Simulation summary

(010)-oriented F2 N2 Si1 Zr1 surface (Fdd2), 9.8 Å film
functional: HSE06@PBE
conduction band minimum below the vacuum level: 2.7 eV

(001)-oriented pyrite-type PdF₂ surface, 10.5 Å film
functional: r2SCAN
remark: doubtful: the cells may differ in a second way, such as a distortion that only some of them made, so their differences needn't come from the stated change
conduction band minimum below the vacuum level: 6.2 eV

(110)-oriented zinc-blende GaP surface (F-43m), 11.7 Å film
functional: PBEsol
conduction band minimum below the vacuum level: 4.2 eV
experiment: electron affinity = 3.74 eV ((110) face, photoemission ionisation energy less the band gap)

(0001)-oriented beta-Si₃N₄ surface, 7.3 Å film
functional: HSE06@PBE
conduction band minimum below the vacuum level: 3.3 eV
experiment: Si3N4 (amorphous): electron affinity = 2.1 eV

(11-20)-oriented C4 Si3 Ti1 surface (P3m1), 7.8 Å film
functional: LDA
conduction band minimum below the vacuum level: 4.2 eV

(11-20)-oriented Al1 Ga1 N1 P1 surface (P3m1), 7.0 Å film
functional: r2SCAN
conduction band minimum below the vacuum level: 3.8 eV

1T-SnS₂, 2D slab, 1 layer
functional: PBEsol+D3
conduction band minimum below the vacuum level: 5.2 eV
experiment: SnS2 (P-3m1): electron affinity = 4.16 eV (single crystal, 300 K, slight surface contamination, possible band bending, XPS and IPES)

(11-20)-oriented alpha-LiAlO₂ surface, 8.4 Å film
functional: PBEsol
conduction band minimum below the vacuum level: 2.3 eV